Simulation summary

crystal, space group, expt., method, remark, computed E_g (direct) [eV]
InTe, C2/m, "InTe (tetragonal TlSe-type, I4/mcm): band gap = 0.4 eV (77 K, scanning tunnelling spectroscopy)", HSE06@PBE, "doubtful: the step to a band edge, which was taken from another method's bands, may not hold here", 0.618
ordered GaP0.4As0.6, #44, "GaP0.4As0.6 (alloy, F-43m): band gap = 1.91 eV (300 K)", HSE06@PBE, -, 1.807